Computed values

[AM05] Sr2Zn3Ge (space group Pmm2): calculated VBM–CBM gap = 0.00 eV
[TASK] tetragonal As2BaCrNi (space group I-4m2), under biaxial strain of +1.2% in the (100) plane (remark: doubtful): net magnetization = 0.40 Bohr magnetons per atom
[AM05+SOC] cubic AsAuPt6 (space group Fm-3m): calculated VBM–CBM gap = 0.00 eV
[r²SCAN-L] rhombohedral Al3As3GaP (space group R3m): formation energy per atom = -0.58 eV/atom
[DFT-PBEsol] tetragonal F4HgSr (space group P4/mmm): V/N = 15.1 Å^3/atom
[WC] Co5Al2In (space group I4/mmm) (remark: doubtful: it includes the strain energy of another functional's geometry): mixing enthalpy with respect to Im-3m Co5Al3 and Im-3m Co5In3 = 54.07 meV per atom
[HSEsol+SOC] tetragonal AlHf4N4 (space group I4/m): density of states within about 0.2 eV of the Fermi energy = 0.363 states/eV per atom
[DFT-HSE06] Mg2Rh (space group C2/c): bulk modulus B = 89 GPa
[PET-OMat-S (machine-learned potential)] monoclinic ordered Ga0.25Al0.75N (space group C2/m), under biaxial strain of -3% in the (001) plane: V/N = 8.4 Å^3/atom
[DFT-r2SCAN] monoclinic Ba2BiHgSb (space group P2_1/m): calculated VBM–CBM gap = 0.00 eV
[DFT-HSE06] trigonal In2Sb2Yb (space group P-3m1) (remark: without LO-TO splitting): ω_max(Γ) = 132 cm^-1
[DFT-r2SCAN] monoclinic Mn5Mo (space group C2/m) (remark: doubtful): mass density = 7.214 g/cc, average distance from each atom to its closest neighbor = 2.587 Å, lattice parameter a = 9.164 Å, lattice parameter b = 4.250 Å, length of lattice vector c = 5.439 Å, angle β between the conventional lattice vectors a and c = 126.3 deg
[DFT-PBEsol] orthorhombic SiS2 (silicon disulfide) (space group Pnnm) (remark: doubtful): ε_∞ (isotropic average) = 12.05, direction-averaged n(0) = 3.471
[DFT-r2SCAN] trigonal Al3CuNiPt (space group P3m1), under uniaxial strain of +1.2% in the [1-100] direction: density of states within about 0.2 eV of the Fermi energy = 0.239 states/eV per atom, Drude plasma energy ħω_p averaged over directions = 6.070 eV, ρ_0λ averaged over transport directions = 12.28 10⁻¹⁶ Ω m², longitudinal stress in uniaxial tension (+) or compression (−) = 1.411 GPa
[PET-OMat-S (machine-learned potential)] TaN (space group P-62m), -1.6% biaxial strain in the (0001) plane: V/N = 11.3 Å^3/atom [expt.: unstrained TaN (P-62m): volume 11.34 Å³/atom (diffraction)]
[rev-vdW-DF2] trigonal Al2O6SnZn (space group P-3m1), under biaxial strain of +0.8% in the (0001) plane (remark: without LO-TO splitting): ω_max(Γ) = 851 cm^-1